DFT results

Crystal  Symmetry  System  Method  Remark  Result  lab value
CuGeF6  P-1  -1.5% biaxial strain in the (001) plane, other dimensions held  HSE06  -  net magnetic moment μ 0.12 μB per atom  -
MnGe  P213  at 10 GPa  r2SCAN  -  net magnetic moment μ 1.09 μB per atom  MnGe (cubic B20 (FeSi type), P213) at ambient pressure: saturation moment per atom = 1 μB (ceramic, high-field magnetisation)
Sc2P  P4/nmm  on the lattice of Sc2As  r2SCAN  -  resistivity ρ at 300 K 53.8 μΩ cm  -
Ca2NH (calcium nitride hydride)  P-3m1  -  vdW-DF2  -  enthalpy of formation -1.10 eV atom⁻¹  -
ordered Ta0.5Nb2.5In  I4/mmm  -  WC  -  electronic DOS in a window of about ±0.2 eV centered on the Fermi energy 0.595 states/eV per atom  -
Nb2PbC  P6_3/mmc  -  PBEsol  -  elastic tensor component C33 238.8 GPa; elastic tensor component C44 85.12 GPa; ν (Hill average) 0.287; longitudinal acoustic velocity (polycrystalline average) 5.075 km/s; aggregate shear-wave velocity V_S 2.772 km/s; θ_D from elastic constants 364.2 K  -
Ti2CrN  P-3m1  -  PET-OMat-S (machine-learned potential)  -  elastic tensor component C11 -100.2 GPa; elastic tensor component C12 483.9 GPa; elastic tensor component C13 103.1 GPa; elastic tensor component C33 315.1 GPa; elastic tensor component C44 16.21 GPa; frequency of the highest optical mode at Γ in the computed cell 550.0 cm⁻¹  -
Cd2MgS2Te  P3m1  -  PBEsol  -  volume 27.0 A^3/atom  -
CsRbSr2Bi2  P4mm  -  vdW-DF3-opt1  -  enthalpy of formation -0.78 eV atom⁻¹  -
Li4Mg2ZnCdAs4  I-42m  -  PBEsol  -  electron effective mass m* 0.09 m₀  -
Ga4AlN4Sb  Imm2  -  r2SCAN-L  -  volume 13.6 A^3/atom  -
Zn5MgS6  C2/m  -  PBEsol  -  Hill shear modulus 40.46 GPa; Young's modulus (Voigt–Reuss–Hill average) 104.4 GPa; ν (Hill average) 0.290; longitudinal acoustic velocity (polycrystalline average) 5.420 km/s; aggregate shear-wave velocity V_S 2.948 km/s  -
AuCuInGaTeSe3  P1  -  r2SCAN  doubtful: the gap is so narrow that the bands may be inverted  m_h* (harmonic average over directions) 0.106 m₀  -
Cs2HgBr3Cl  Cm  -  HSE06  without LO-TO splitting  ω_max(Γ) 293 cm⁻¹  -
Zr4CdGa  I422  -1% uniaxial strain along [110]  MACE-MPA-0 (machine-learned potential)  -  volume 21.8 A^3/atom  -
NaLiH4O2BrI  Pm  at 2 GPa  r2SCAN+D3(BJ)  -  volume 14.2 A^3/atom  -
MoAs2  Pa-3  -  r2SCAN  -  volume 20.6 A^3/atom  MoAs2 (C2): volume = 16.77 Å³/atom (diffraction)
RbCu2VS4  Ama2  -  HSE06  -  calculated E_gap 2.19 eV  band gap = 1.45 eV (optical measurement)
TiRhAs  F-43m  -1% uniaxial strain along [111]  MACE-MPA-0 (machine-learned potential)  -  energy relative to the unstrained structure 0.670 meV per atom; σ (uniaxial, tension positive) -1.222 GPa  -
SrMgO2  P4/nmm  -  LDA  doubtful: it includes the strain energy of another functional's geometry  enthalpy of formation -2.94 eV atom⁻¹  -
ZnCd2C3N6  C2/m  -  MS-B86bl  -  volume 12.8 A^3/atom  -
Mg2LaYSc2Pt4  C222  -  vdW-DF-C09  doubtful: it includes the strain energy of another functional's geometry  enthalpy of formation -0.93 eV atom⁻¹  -
YCuZnAl  R3m  -  PBEsol  -  elastic tensor component C13 60.28 GPa; elastic tensor component C33 74.56 GPa; elastic tensor component C44 35.88 GPa; Drude plasma energy ħω_p averaged over directions 4.987 eV; unscreened plasma energy in the basal plane 5.344 eV; c-axis Drude plasma frequency 4.180 eV  -
Na2PdC2  P-3m1  -3.6% uniaxial strain along [0001]  PET-MAD-S 1.6+D3(BJ) (machine-learned potential)  -  volume 17.0 A^3/atom  -
MgCd3Zn3Se7  R3m  -  r2SCAN  -  m_h* (harmonic average over directions) 0.343 m₀  -
Y3Cd2Ag  P4/mmm  -  PBEsol  -  volume 24.4 A^3/atom  -
half-Heusler TiPdGe  -  +0.75% biaxial strain in the (110) plane  PBEsol  -  calculated lowest direct bandgap 1.411 eV  -
PdAu2AgIn  P3m1  -  PET-OMat-S (machine-learned potential)  -  elastic tensor component C11 116.8 GPa; elastic tensor component C12 103.9 GPa; elastic tensor component C13 70.07 GPa; elastic tensor component C33 146.5 GPa; elastic tensor component C44 13.07 GPa  -
Ba2IrNiO6  Fm-3m  +1% biaxial strain in the (001) plane  PBEsol  doubtful: two programs disagree under PBEsol  electronic DOS in a window of about ±0.2 eV centered on the Fermi energy 0.338 states/eV per atom; ⟨σ_∥⟩ (tension positive) 2.016 GPa  -
Sn2SiN4  P2_1/m  -  r2SCAN  -  electron effective mass m* 0.23 m₀  -
LuAgF4  P4/mmm  -  PBEsol  -  calculated lowest direct bandgap 2.411 eV  -
tetragonal bismuth oxybromide  P4/nmm  -  PBEsol  -  volume 21.0 A^3/atom  volume = 20.64 Å³/atom (diffraction)